Calculated properties

Crystal	Symmetry	Case	lab value	Functional	Remark	Volume [Å³ per atom]
orthorhombic Bi₂WO₆	Aea2	-	Bi2WO6 (Pca21): volume = 13.55 Å³/atom (diffraction)	HSE06	-	14
tetragonal Hf₃Ge₂	P4/mbm	P = 2.5 GPa	-	HSE06	-	19
tetragonal KNbO₃	-	(110) biaxial strain, ε = +2%	unstrained KNbO3 (P4mm): volume = 12.98 Å³/atom (diffraction)	r²SCAN	-	13
NaAlAg2Cl6	R3	at 6 GPa	-	MACE-MPA-0 (machine-learned potential)	doubtful	20
B19 TiPd	Pmma	-3.6% [100] uniaxial strain	unstrained TiPd (Pm-3m): volume = 16.08 Å³/atom (diffraction)	HSE06	-	15
tetragonal Ni₃Au₄	I4/mmm	in the ferromagnetic phase	-	GGA-PBEsol	-	14
cubic CuAl₂O₄	Fd3̄m	-0.5% [111] uniaxial strain	unstrained CuAl2O4 (Fd-3m): volume = 9.33 Å³/atom (diffraction)	GGA-PBEsol	-	9
monoclinic VB₂F₈	C2/m	-	-	r2SCAN+D3(BJ)	-	11